Simulation summary

r2SCAN gives Ag2InAlTe4 (I-4) an ε_elec from r2SCAN of 8.55. r2SCAN gives SrLuReH6 (F-43m) an ε_elec from r2SCAN of 5.74. Measurements on BPO4 (I-4) find an electronic permittivity of 2.7 (tetragonal I-4, single crystal, in the basal plane, 300 K, FTIR reflectivity). r2SCAN gives cristobalite-like BPO4 an ε_elec from r2SCAN of 2.49. r2SCAN predicts that WSi2N4 (P63/mmc) has an ε_elec from r2SCAN of 6.61. r2SCAN gives KTlBi2S4 (P2/m) an ε_elec from r2SCAN of 9.87. r2SCAN predicts that Ba8Ti3SiS16 (Pm) has an ε_elec from r2SCAN of 5.04. r2SCAN predicts that LiTaS3 (R3c) has an ε_elec from r2SCAN of 11.60. r2SCAN predicts that β-Zr2N2S has an ε_elec from r2SCAN of 8.59. r2SCAN gives RaBaZnN2 (radium barium zinc nitride) (P4/mmm) an ε_elec from r2SCAN of 6.39. r2SCAN gives CuC4N3 (Fdd2) an ε_elec from r2SCAN of 2.84. r2SCAN gives KHCl2 (R-3m) an ε_elec from r2SCAN of 2.09. r2SCAN predicts that Fr2MgH4 (francium magnesium hydride) (C2/m) has an ε_elec from r2SCAN of 3.06. r2SCAN gives Cs2AlBS4 (C2) an ε_elec from r2SCAN of 3.49. r2SCAN predicts that GaAl3O6 (R3) has an ε_elec from r2SCAN of 3.28. r2SCAN gives Cd7In2Te10 (cadmium indium telluride) (C2) an ε_elec from r2SCAN of 7.87. r2SCAN gives NaSrP (sodium strontium phosphide) (P-62m) an ε_elec from r2SCAN of 6.72.